GeSi3O8 (space group P-4), neutral point defect V(Si) (site 2 of 2), calculated in a cell of 24 atoms / HSE06@PBE / calculated largest eigenvalue gap in the neighborhood of the Fermi level 2.958 eV / calculated gap between the highest occupied and lowest unoccupied levels 2.539 eV / total spin moment ms of the cell 4 μB / highest spin moment of any atom 0.503 μB
Zn3SSe2 (space group P3m1), neutral point defect S(i), calculated in a cell of 24 atoms / HSE06@PBE / calculated largest eigenvalue gap in the neighborhood of the Fermi level 2.028 eV / calculated gap between the highest occupied and lowest unoccupied levels 2.028 eV
MoSSe (space group P-3m1), point defect Cl(S), substitution level 1/8 / HSE06 / calculated largest eigenvalue gap in the neighborhood of the Fermi level 0.485 eV / calculated gap between the highest occupied and lowest unoccupied levels 0.000 eV / total spin moment ms of the cell 1 μB / highest spin moment of any atom 0.345 μB [experiment: MoSSe (P3m1): optical gap = 1.68 eV (film, 1 layer, photoluminescence)]
In3GaAl2N6 (space group P1), neutral point defect V(In) (site 3 of 3), calculated in a cell of 24 atoms / HSE06 / calculated largest eigenvalue gap in the neighborhood of the Fermi level 1.121 eV / calculated gap between the highest occupied and lowest unoccupied levels 1.121 eV / total spin moment ms of the cell 3 μB / highest spin moment of any atom 0.568 μB
CdCl2 (cadmium chloride), point defect In(Cd) in a sheet, dopant: In, 25% / PBE (remark: doubtful: the moment doesn't fit the electron count, so bands are partly filled on this k-mesh) / calculated largest eigenvalue gap in the neighborhood of the Fermi level 2.393 eV / calculated gap between the highest occupied and lowest unoccupied levels 0.000 eV
CrBO3 (chromium borate) (space group R-3c), neutral point defect O(i), calculated in a cell of 40 atoms / PBE / calculated largest eigenvalue gap in the neighborhood of the Fermi level 1.406 eV / calculated gap between the highest occupied and lowest unoccupied levels 1.406 eV
Sc3In3AlN7 (space group Cm) / PBEsol / calculated largest eigenvalue gap in the neighborhood of the Fermi level 1.296 eV / calculated gap between the highest occupied and lowest unoccupied levels 1.296 eV
Hf3S5Se, As substituting for S (site 1 of 2) in a sheet, 5% As / r2SCAN / calculated largest eigenvalue gap in the neighborhood of the Fermi level 1.187 eV / calculated gap between the highest occupied and lowest unoccupied levels 0.000 eV
GeSiO4 (space group P-421m) / vdW-DF-C09 / calculated largest eigenvalue gap in the neighborhood of the Fermi level 2.771 eV / calculated gap between the highest occupied and lowest unoccupied levels 2.771 eV
MoCr2Si6 (space group C222), substitutional vanadium on the molybdenum site, substitution level 1/4 / mBJ / calculated largest eigenvalue gap in the neighborhood of the Fermi level 0.337 eV / calculated gap between the highest occupied and lowest unoccupied levels 0.000 eV
PbCdSeTe (space group R3m) / r2SCAN+rVV10 / calculated largest eigenvalue gap in the neighborhood of the Fermi level 0.272 eV / calculated gap between the highest occupied and lowest unoccupied levels 0.272 eV
alpha-PbO2-type germania (space group Pbcn), point defect N(O), substitution level 1/16 / PBEsol / calculated largest eigenvalue gap in the neighborhood of the Fermi level 1.156 eV / calculated gap between the highest occupied and lowest unoccupied levels 1.156 eV [experiment: undoped GeO2 (rutile, P42/mnm): band gap = 4.68 eV (10 K, optical absorption)]
GaAl3As4 (space group P1), neutral point defect V(Al) (site 3 of 3), calculated in a cell of 32 atoms / PBEsol / calculated largest eigenvalue gap in the neighborhood of the Fermi level 1.132 eV / calculated gap between the highest occupied and lowest unoccupied levels 0.000 eV [experiment: undoped Ga0.25Al0.75As (alloy, F-43m): band gap = 2.0 eV (300 K, indirect, Schottky barrier photoresponse)]
Li6ZnCl8 (space group Fm-3m), neutral point defect Cl(i), calculated in a cell of 30 atoms / PBEsol (remark: doubtful) / calculated largest eigenvalue gap in the neighborhood of the Fermi level 2.546 eV
InGaAl4N6 (space group P3m1) / HSE06@PBE / calculated largest eigenvalue gap in the neighborhood of the Fermi level 2.614 eV / calculated gap between the highest occupied and lowest unoccupied levels 2.614 eV
SnSiO4 (space group Cmmm), point defect Bi(Si), biaxial ε∥ = +1.5% on (001) ≡ {001}_tet, doping level 1/4 / LDA / calculated largest eigenvalue gap in the neighborhood of the Fermi level 1.022 eV / calculated gap between the highest occupied and lowest unoccupied levels 0.000 eV